[revPBE+D3] kesterite Cu2ZnGeSe4: cell length a = 5.552 Å, c-axis length = 11.031 Å; vs measured: a = 5.609, c = 11.043 Å (295 K, neutron powder Rietveld refinement)
[BLYP] rock-salt SrSe in Fm-3m, #225: cell length a = 6.392 Å; vs measured: a = 6.23 Å (cF8)
[revPBE+D3] Cu3SbSe4 in I-42m: cell length a = 5.610 Å, c-axis length = 11.144 Å; vs measured: a = 5.654, c = 11.256 Å (298 K)
[OFR2] 1T-TiS2 in P-3m1, #164: cell length a = 3.392 Å, c-axis length = 5.824 Å; vs measured: a = 3.407, c = 5.689 Å